First-principles data

PBEsol gives cubic RuTeZr [No. 216] (+0.8% axial strain in the [111] direction) a cell volume per atom of 20.5 A^3/atom. BLYP predicts that CuAu-I ordered As2GaIn [No. 115] has a cell volume per atom of 28.3 A^3/atom. HSE06 predicts that NbIrCo [P63/mmc] (at 12 GPa) has a cell volume per atom of 13.1 A^3/atom. r²SCAN+rVV10 gives rhombohedral BiNaO6Sc2 [No. 146] (at a pressure of 8 GPa) a cell volume per atom of 12.0 A^3/atom. r²SCAN predicts that YScIn2N4 [R-3m] has a cell volume per atom of 12.8 A^3/atom. HISS predicts that D03 Fe3Ga (at a pressure of 6 GPa) has a cell volume per atom of 12.3 A^3/atom. Measurements on Fe3Ga (Pm-3m) at ambient pressure find a volume of 12.45 Å³/atom (diffraction). vdW-DF-cx predicts that cubic Cl6Cs2IrRb [No. 225] has a cell volume per atom of 30.1 A^3/atom. HISS predicts that monoclinic Hg4S2SeTe [No. 8] has a cell volume per atom of 28.4 A^3/atom. PET-OMat-S (machine-learned potential) gives orthorhombic CaCu2Ga4Y [No. 38] a cell volume per atom of 18.3 A^3/atom. SevenNet-l3i5 (machine-learned potential) gives cubic O8TiZr3 [No. 215] (biaxially strained by -0.8% in the (001) plane) a cell volume per atom of 11.2 A^3/atom. r²SCAN predicts that zincblende AlAs [No. 216] (biaxially strained by +1% in the (111) plane) has a cell volume per atom of 23.2 A^3/atom. Experimentally, unstrained AlAs (F-43m) has a volume of 22.67 Å³/atom (diffraction). HSE06 predicts that Fr4Na4Te3Se [I4mm] (+2% uniaxial strain along [110]) has a cell volume per atom of 40.6 A^3/atom. r²SCAN predicts that γ′-Co3Ta (biaxially strained by +0.75% in the (001) plane) has a cell volume per atom of 11.8 A^3/atom. As measured, unstrained Co3Ta (Pm-3m) has a volume of 12.36 Å³/atom (diffraction). PET-OMAD-S (machine-learned potential) gives monoclinic CdCuGaS3 [No. 8] (biaxially strained by -1.5% in the (001) plane) a cell volume per atom of 20.0 A^3/atom. LDA gives TiTe2 [P63/mmc] a cell volume per atom of 24.5 A^3/atom. When TiTe2 (P-3m1) is measured, the volume is 26.76 Å³/atom (diffraction). PBEsol predicts that zincblende OSr (remark: doubtful: two programs disagree under PBEsol) has a cell volume per atom of 21.4 A^3/atom. Experiment gives OSr (Fm-3m) a volume of 17.18 Å³/atom (diffraction). PBEsol predicts that Mg3SSe2 [Immm] has a cell volume per atom of 19.2 A^3/atom. vdW-DF3-opt1 predicts that cubic CuNiTe [No. 216] has a cell volume per atom of 16.5 A^3/atom. PBEsol predicts that trigonal Al3CuPt2 [No. 164] has a cell volume per atom of 13.9 A^3/atom. SevenNet-0 (machine-learned potential) gives cubic Ir7Mo [No. 225] a cell volume per atom of 14.7 A^3/atom. BLYP predicts that HfTaNbC3 [P-3m1] has a cell volume per atom of 12.1 A^3/atom. r²SCAN gives trigonal AlAs6Ga4Sc [No. 156] a cell volume per atom of 23.7 A^3/atom. r²SCAN predicts that tetragonal AgLaYZn [No. 99] has a cell volume per atom of 25.0 A^3/atom. r²SCAN predicts that hexagonal GeIrPt [No. 189] has a cell volume per atom of 15.1 A^3/atom. BLYP gives tetragonal MgSi4 [No. 87] a cell volume per atom of 17.9 A^3/atom. PBEsol gives hexagonal PdSnZr [No. 186] a cell volume per atom of 19.6 A^3/atom. When PdSnZr (F-43m) is measured, the volume is 21.05 Å³/atom (diffraction). GFN1-xTB (tight binding) gives tetragonal Ge2Si3Sn [No. 119] (-3.6% axial strain in the [001] direction) a cell volume per atom of 23.8 A^3/atom. r²SCAN gives C11b PdTi2 (-1.5% axial strain in the [100] direction) a cell volume per atom of 15.9 A^3/atom. Experiment gives unstrained PdTi2 (I4/mmm) a volume of 16.00 Å³/atom (diffraction). r²SCAN predicts that tetragonal AlCaMgPt2 [No. 119] has a cell volume per atom of 19.5 A^3/atom. rigid-ion Morse (force field) gives monoclinic Mg2O3Zn [No. 11] a cell volume per atom of 9.4 A^3/atom. MACE-MPA-0 (machine-learned potential) gives LiCdInSe3 [Cm] a cell volume per atom of 27.9 A^3/atom. HSE12s+SOC predicts that tetragonal Ba2O6SbTl [No. 87] (at a pressure of 4 GPa) has a cell volume per atom of 14.1 A^3/atom.